We ran DFT (r2SCAN) on ν-samarium borate and found that its average on-site harmonic force constant for samarium is 232 N/m, its average on-site harmonic force constant for boron is 620 N/m and its average on-site harmonic force constant for oxygen is 315 N/m.

We ran r²SCAN with spin–orbit coupling on p-type carriers in NaZnSiO3(OH) [P2_12_12_1] and found that its Seebeck coefficient at 900 K and a carrier concentration of 1e+18 cm⁻³ is 824 μV K⁻¹, its Seebeck coefficient at 900 K and a carrier concentration of 1e+19 cm⁻³ is 626 μV K⁻¹, its Seebeck coefficient at 900 K and a carrier concentration of 1e+20 cm⁻³ is 428 μV K⁻¹ and its Seebeck coefficient at 900 K and a carrier concentration of 1e+21 cm⁻³ is 230 μV K⁻¹.

We ran DFT (r2SCAN) on Zr5Ge4 [P41212] (at 300 K) (remark: metallic, and in good metals electrons carry most of the heat; the lattice part leaves out scattering by electrons, so may be too high) and found that its κph is 4.6 W/m·K, its isotopically pure lattice thermal conductivity is 4.8 W/m·K, its κph with boundary scattering for 100 nm grains is 3.1 W/m·K, its phonon thermal diffusivity Dph is 2.3 mm²/s, its isochoric heat capacity per unit volume is 2.01 MJ/(m³ K) and its mode-heat-capacity-weighted average anharmonic linewidth as a percentage of frequency is 0.50.

We ran HSE06 with spin–orbit coupling on Al2GeS [I-42d] and found that its Seebeck coefficient at zero doping and 900 K with 1/τ(E) ∝ DOS(E) is -957 μV K⁻¹.

When Lu2Ti2O7 (lutetium titanate) [P2_1] is calculated with DFT (r2SCAN) (remark: signs depend on the cell's orientation), the piezoelectric modulus e14 is 0.05 C/m2, the piezoelectric modulus e16 is -0.14 C/m2, the piezoelectric modulus e21 is -0.07 C/m2, the piezoelectric modulus e22 is -1.26 C/m2, the piezoelectric modulus e23 is -0.44 C/m2 and the piezoelectric modulus e25 is 0.04 C/m2.

We ran DFT (r2SCAN) on AgScHfS4 [Imma] and found that its averaged LO-phonon energy ELO is 35 meV.

When Al2S3 (aluminium sulfide) [Cc] (300 K) is calculated with DFT (r2SCAN), the median phonon MFP for thermal transport is 80 nm, the median speed of heat-carrying phonons is 2.9 km/s and the τ_median of heat-conducting phonons is 24 ps.

When BiSeI (Pnma) is measured, the volume is 32.34 Å³/atom (293 K, diffraction). We ran r²SCAN+rVV10 on BiSeI (bismuth selenoiodide) [Pnma] and found that its volume per atom is 33.0 Å3/atom.

We ran DFT (r2SCAN) on Zn2SeS [P-4m2] and found that its average on-site harmonic force constant for zinc is 105 N/m, its average on-site harmonic force constant for selenium is 152 N/m and its average on-site harmonic force constant for sulfur is 145 N/m.

We ran DFT (r2SCAN) on ZrPtSi [Pnma] and found that its rate of change of the top mode's frequency with pressure is 3.6 cm-1/GPa, its Grüneisen constant of the highest-frequency vibration is 1.87, its lowest mode gamma of vibrations at 50 cm-1 or higher is 1.47 and its incompressibility is 196 GPa.

We ran DFT (r2SCAN) on W7Mo [R-3m] and found that its root-mean-square displacement of tungsten along the c axis at 298 K is 0.047 angstrom, its u_rms of W perpendicular to c at 298 K is 0.046 angstrom, its root-mean-square displacement of molybdenum along the c axis at 298 K is 0.049 angstrom and its u_rms of Mo perpendicular to c at 298 K is 0.048 angstrom.

We ran DFT (r2SCAN) on Ag2Mg2TeO6 [C2/m] and found that its isochoric specific heat capacity (298 K) is 0.426 J/g·K.

We ran r²SCAN+rVV10 on CaAu2GeSe4 [I222] (remark: has imaginary modes) and found that its min. phonon freq. (imag. as negative) is -52 cm⁻¹, its max. phonon frequency is 288 cm⁻¹ and its highest zone-center longitudinal optical phonon frequency is 280 cm⁻¹.

When pyrochroite manganese hydroxide [P-3m1] is calculated with r²SCAN+U+rVV10 and HSE06, the static relative permittivity is 8.7.

When MnSc2O4 [Fd-3m] is calculated with r²SCAN+U, the manganese phonon band centre is 189 cm⁻¹, the scandium phonon band centre is 290 cm⁻¹ and the oxygen phonon band centre is 425 cm⁻¹.

When CuAuS [Cmcm] (300 K) is calculated with DFT (r2SCAN), the lattice thermal conductivity κL of an individual 100 nm crystallite along the a axis is 3.4 W/m·K, the lattice thermal conductivity along the b axis within a single 100 nm grain is 1.1 W/m·K and the c-axis κph within one 100 nm crystallite is 2.4 W/m·K.

When HoP5 (holmium pentaphosphide) [P2_1/m] is calculated with DFT (r2SCAN), the vibrational Helmholtz free energy at 50 K is 50 meV atom⁻¹, the vibrational Helmholtz free energy at 100 K is 48 meV atom⁻¹, the vibrational Helmholtz free energy at 200 K is 35 meV atom⁻¹, the vibrational Helmholtz free energy at 298 K is 14 meV atom⁻¹, the vibrational Helmholtz free energy at 600 K is -91 meV atom⁻¹ and the vibrational Helmholtz free energy at 1000 K is -287 meV atom⁻¹.

We ran HSE06 with spin–orbit coupling on p-type carriers in FeAl3 (iron trialuminide) [P4_2/mnm] and found that its (PF/τ)_max (300 K) is 6.4 ×10¹⁰ W/(m K² s), its (PF/τ)_max (600 K) is 16 ×10¹⁰ W/(m K² s) and its (PF/τ)_max (900 K) is 27 ×10¹⁰ W/(m K² s).

We ran DFT (r2SCAN) on cinnabar (HgS) [P3221] (remark: signs depend on the cell's orientation) and found that its SHG tensor component d11 is -21.8 pm/V.

We ran DFT (r2SCAN) on ilmenite NaSbO3 [R-3] (at 300 K) and found that its median vg (heat carriers, highest-κ direction) is 2.9 km/s and its median lifetime of phonons carrying heat along the best-conducting direction is 12 ps.

We ran r²SCAN with spin–orbit coupling on conduction electrons in Rb3(CO3)F [R-3c] and found that its Seebeck coefficient at 900 K and a carrier concentration of 1e+18 cm⁻³ is -553 μV K⁻¹, its Seebeck coefficient at 900 K and a carrier concentration of 1e+19 cm⁻³ is -356 μV K⁻¹ and its Seebeck coefficient at 900 K and a carrier concentration of 1e+20 cm⁻³ is -171 μV K⁻¹.

When double perovskite Ca2LuNbO6 (300 K) is calculated with DFT (r2SCAN), the κph is 3.1 W/m·K, the isotopically pure lattice thermal conductivity is 3.1 W/m·K, the κph with boundary scattering for 100 nm grains is 2.4 W/m·K, the phonon thermal diffusivity Dph is 1.2 mm²/s, the isochoric heat capacity per unit volume is 2.60 MJ/(m³ K) and the mode-heat-capacity-weighted average anharmonic linewidth as a percentage of frequency is 3.0.

When CaBi2Ta2O9 [Cmc21] is calculated with DFT (r2SCAN), the largest component of the Pockels tensor is 15.2 pm/V, the maximum electro-optic figure of merit n³r is 181 pm/V and the max. EO figure of merit n³r/εr (εr parallel to the field) is 3.24 pm/V.

When Ba2NbVO6 [I4/mmm] is calculated with hybrid DFT (HSE06), the high-frequency relative permittivity is 5.08, the refractive index is 2.25, the double refraction is 0.039, the normal-incidence reflectivity from ε∞ is 0.148 and the electronic polarizability volume is 18.3 Å³ per formula unit.